Computed values

- cerium scandium lutetium oxide (Ce2ScLuO6) [No. 156]: GGA-PBE volume 14.1 Å³ per atom
- intermetallic AgSn3 [No. 65]: r²SCAN volume 24.7 Å³ per atom
- rock-salt NSc, +1.2% [110] uniaxial strain: LDA volume 11.0 Å³ per atom; vs measured: unstrained NSc (Fm-3m): volume 11.39 Å³/atom (diffraction)
- cesium indium chloride (CsInCl4) [No. 137], at 2 GPa: GGA-PBEsol (remark: doubtful) hole mass (harmonic mean over directions) 1.367 m_e
- ordered Cd2Sn0.5Si0.5O4 [No. 216]: rSCAN volume 12.8 Å³ per atom
- magnesium tin nitride (MgSnN2) [No. 160], keeping the MgGeN2 lattice: BLYP (remark: without LO-TO splitting) highest zone-center phonon 703 cm⁻¹
- CsCl-type InRh: GGA-PBE density of states within about 0.2 eV of the Fermi level 0.575 states/eV per atom, mean Fermi velocity 3.765 10⁵ m/s
- chromium tantalum niobium nitride (CrTaNb4N6) [No. 156]: GGA-PBE volume 10.5 Å³ per atom
- N8Si3Zr3 [No. 174], keeping the Ge3Si3N8 lattice: r²SCAN electron effective mass 0.49 electron masses
- Li2BiNbO6 [R-3], at 2 GPa: HSE theoretical smallest direct gap 2.933 eV
- Br3Cs2F3In2 [No. 160], +3.6% (0001) biaxial strain: PBE0 theoretical band gap 4.11 eV
- ordered Mg2Ge0.5Si0.5O4 [No. 12]: MACE-MPA-0 (machine-learned potential) formation energy -2.63 eV per atom
- SnGe [F-43m]: revTPSS volume 28.9 Å³ per atom
- Ba2ClF3 [No. 160]: r²SCAN mean electronic relative permittivity 2.389, long-wavelength refractive index (mean over directions) 1.546, birefringence (extraordinary less ordinary index) -0.006
- strontium zirconium carbide (SrZrC4) [No. 12]: GGA-PBEsol density of states at the Fermi level 0.271 states/eV per atom
- ordered Al0.5In0.5N [No. 187]: LDA formation energy -0.19 eV per atom
- LiAgB2H8 [P3m1]: PET-MAD-S 1.6 (machine-learned potential) volume 10.0 Å³ per atom
- CoGePtSi [No. 26], -3% [100] uniaxial strain: GGA-PBE volume 14.2 Å³ per atom
- ordered ZrSi0.5Ge0.5O4 [No. 47]: GGA-PBEsol electron effective mass 0.38 electron masses
- ordered MoS1.5Se0.5 [No. 156], +1.5% [1-100] uniaxial strain: rSCAN (remark: doubtful: it includes the strain energy of another functional's geometry) energy relative to the unstrained cell -1.234 meV/atom
- antiperovskite Ca3PbO [Pm-3m], +2% uniaxial strain along [110]: MACE-MPA-0 (machine-learned potential) energy relative to the unstrained cell 2.804 meV/atom, uniaxial stress, positive in tension 1.863 GPa
- beta-Co: r²SCAN elastic Debye temperature 513.2 K; vs measured: Debye temperature 410 K (cubic)
- PtSSe3V [No. 156]: PBE+D3(BJ) magnetic moment 0.21 μB per atom
- CuAu-ordered GaInP2 [P-4m2], at 1.5 GPa: GW (G0W0 from LDA) theoretical band gap 1.64 eV; vs measured: GaInP2 (alloy, F-43m) at ambient pressure: band gap 1.9 eV (295 K)